DFT results

Task: estimate the PBEsol result for chalcopyrite LiInSe2 (I-42d).
Answer: crystal density 4.479 g/cm^3, avg. NN distance r_NN 2.551 angstrom, unit-cell parameter a 5.964 angstrom and average nearest-neighbor distance at the 4-coordinate Li site 2.538 angstrom
Experiment gives it a = 5.807, c = 11.81 Å (powder). Experiment gives LiInSe2 (orthorhombic, Pna21) a density of 4.47 g/cm³.

Task: estimate the LDA result for cubic ZrSe2 (Fm-3m) (remark: doubtful).
Answer: D(E) averaged from about 0.2 eV below to about 0.2 eV above E_F 0.558 states/eV per atom